As measured, Mn2Al3Si3O11(OH)3 (P21/m) has a volume of 9.33 Å³/atom (diffraction). Within PBE+D3, Mn2Al3Si3O11(OH)3 (space group P2_1/m) (remark: D3 may have made this false) is found to have a mean atomic volume of 9.2 Å3/atom.

When RuSb2 (Pnnm) is measured, the volume is 21.05 Å³/atom (diffraction). marcasite-type ruthenium diantimonide (space group Pnnm) was studied in LAK, where its mean atomic volume equals 22.7 Å3/atom.

In the lab, CdIn2Te4 (I-4) shows a volume of 34.10 Å³/atom (diffraction). defect chalcopyrite cadmium indium telluride (space group I-4) was studied in MS2, where its mean atomic volume equals 35.4 Å3/atom.

Experiment gives RbAuCl4 (C2/c) a volume of 29.33 Å³/atom (diffraction). rubidium tetrachloroaurate (RbAuCl4) (space group C2/c) was studied in DFT (PBEsol), where its mean atomic volume equals 29.2 Å3/atom.

Within DFT (PBE), boron antimonide (BSb) (space group F-43m) is found to have a mean atomic volume of 18.3 Å3/atom.

When As2Te3 (C2/m) is measured, the volume is 28.45 Å³/atom (diffraction). α-As2Te3 (space group C2/m) was studied in optB86b-vdW, where its mean atomic volume equals 28.6 Å3/atom.

A15 Mo3Al (space group Pm-3n) was studied in r2SCAN+rVV10, where its mean atomic volume equals 15.0 Å3/atom.

As measured, CdSO4 (Pmn21) has a volume of 12.12 Å³/atom (diffraction). Within optB86b-vdW, α-CdSO4 (space group Pmn21) is found to have a mean atomic volume of 12.3 Å3/atom.

When Li2ZnGe (F-43m) is measured, the volume is 14.28 Å³/atom (diffraction). Li2ZnGe (space group F-43m) was studied in rVV10, where its mean atomic volume equals 15.0 Å3/atom.

In the lab, PrNi (Cmcm) shows a volume of 22.06 Å³/atom (diffraction). PrNi (space group Cmcm) was studied in revPBE, where its mean atomic volume equals 23.2 Å3/atom.

As measured, RuAl (Pm-3m) has a volume of 13.39 Å³/atom (diffraction). B2 ruthenium aluminide (space group Pm-3m) was studied in AM05, where its mean atomic volume equals 13.2 Å3/atom.

PrPt (space group Pnma) was studied in DFT (PBEsol), where its mean atomic volume equals 23.8 Å3/atom.

Measurements on La (P63/mmc) find a volume of 37.42 Å³/atom (diffraction). Within revPBE, dhcp lanthanum is found to have a mean atomic volume of 38.5 Å3/atom.

As measured, CaMn2O4 (Pbcm) has a volume of 10.82 Å³/atom (20 K, diffraction). CaMn2O4 marokite was studied in DFT (PBE), where its mean atomic volume equals 11.3 Å3/atom.

In the lab, BaGa4Se7 (Pc) shows a volume of 26.01 Å³/atom (93 K, diffraction). BGSe (BaGa4Se7) (space group Pc) was studied in r2SCAN0, where its mean atomic volume equals 26.7 Å3/atom.

Experimentally, KFeO2 (Pbca) has a volume of 15.55 Å³/atom (diffraction). KFeO2 (space group Pbca) was studied in DFT (PBEsol), where its mean atomic volume equals 15.2 Å3/atom.